Computed values

Rb2TeCl4 in P4/mmm, tetragonal, neutral Te vacancy, Te-rich by r²SCAN+rVV10 => E_form 1.5 eV
Bi2SnSe4 in R-3m by DFT (r2SCAN) => net magnetization 0.0 μB per atom
La3RhIr in C2/m by DFT (r2SCAN) => net magnetization 0.0 μB per atom
Th3P4-type Ce3S4 (111) by DFT (r2SCAN) => surface energy 0.8 J m⁻²
Mn6Ni16As7 in Fm-3m by DFT (r2SCAN) => rigidity modulus 75 GPa, elastic modulus 196 GPa
Ag2BeSnTe4 (112) in I-42m, tetragonal by DFT (r2SCAN) => surface energy 0.3 J m⁻²
NbTeSe in R3m, rhombohedral by r²SCAN+D4 => interlayer sliding barrier 2.05 meV/Å², sliding energy barrier (higher value if there are two interlayer gaps) 2.05 meV/Å²
α-LiMgP (110) by the study of adsorption in HSE06+D4 (starting from r²SCAN+rVV10's structures) => CO adsorption energy (HSE06+D4) -0.56 eV
CoAl5 in I4/mcm, tetragonal, F interstitial defect by DFT (r2SCAN) => binding energy for single-F insertion 3.15 eV, effective volume of one added fluorine atom 11.1 Å3, ΔM_tot of the cell on adding one F atom 0.00 μ_B
In32BP31 in P-43m by r²SCANh => theoretical E_gap 0.0 eV
YbBr2 in Pbca, orthorhombic by DD-RSH-CAM with spin-orbit coupling => theoretical E_g^dir − E_g (DD-RSH-CAM) 0.00 eV
TiGa2 (116) in I41/amd, tetragonal by DFT (r2SCAN) => F adsorption energy (r2SCAN) -1.711 eV
Zn2NI in Pnma, orthorhombic by r²SCAN+rVV10 => atomic volume 20 A^3/atom
YCo6P4 (20-21) in P-6m2, hexagonal by DFT (r2SCAN) => H adsorption energy (r2SCAN) -1.05 eV, O adsorption energy (r2SCAN) -1.21 eV, difference in adsorption energies (H minus O) at the r²SCAN level 0.16 eV
211 MAX phase Ta2AlC by DFT (r2SCAN) => incompressibility 208 GPa [observed: bulk modulus 251 GPa (by compression in a diamond-anvil cell)]
Ba3IrO5 in Immm, orthorhombic by DFT (r2SCAN) (remark: the magnetic order is undecided) => largest site-resolved magnetic moment 0.25 μ_B, μ_0M_s 0.04 T, absolute DOS spin polarization at E_F 16 %, energy gain of the FM state over the most stable alternative spin configuration 0.0 meV per magnetic atom
TiMn3 in Cm, monoclinic by DFT (r2SCAN) => atomic volume 14 A^3/atom
Zr2Zn2In (130) in Cmmm, orthorhombic by DFT (r2SCAN) => work function 4.5 eV
Ca16Mg7MnBi16 in P1, triclinic by r²SCAN+rVV10 => rigidity modulus 21 GPa, elastic modulus 52 GPa
La16RhSi11 in P-4, tetragonal by DFT (r2SCAN) => mass density 5.41 g cm⁻³, signed distance to the hull of all other phases (positive above) 21 meV per atom, cohesive energy (E_coh) 5.02 eV atom⁻¹, DOS(E_F) 0.24 per eV per atom
ordered NbW0.5Mo0.5 in Immm, orthorhombic by revTPSS => net magnetization 0.0 μB per atom
RbBaPS4 in Pnma by r²SCAN+rVV10 => atomic volume 28 A^3/atom
Sr3Bi2Se6 in Cmcm, orthorhombic by hybrid DFT (HSE06) => theoretical direct gap E_g^dir 2.19 eV, theoretical E_gap with SO coupling 1.45 eV
CdInAsS in R3m, (01-15) surface by DFT (r2SCAN) (remark: may be polar) => surface energy 0.7 J m⁻²
Mo16Ru48N in P3m1, trigonal, no spin by DFT (r2SCAN) => atomic volume 14 A^3/atom
Pt5ZnAl2 (111) in Cmmm, orthorhombic by RPBE => work function 4.7 eV
DyIr3B2 in P6/mmm, hexagonal by DFT (r2SCAN) => incompressibility 266 GPa
MgCN2 in R-3m, rhombohedral by hybrid DFT (HSE06) => theoretical E_gap 5.1 eV
Mg2CdSeS2 in Cmc21 by a hybrid's calculation of manganese's light (HSE06 ΔSCF on r²SCAN+U's structure, scaled to measurement) => emission energy E_em of Mn²⁺ 2.235 eV
Sr3Ga2As4 (10-1) in C2/c, monoclinic by the study of adsorption in HSE06 (starting from r²SCAN's structures) => ΔE_ads(CO) at the HSE06 level -0.31 eV
InAl2N3 in P63mc by hybrid DFT (HSE06) => theoretical E_gap 2.5 eV
Co6Al19 in C2/m, monoclinic, neutral Co vacancy, Co-rich by DFT (r2SCAN) => E_form 1.9 eV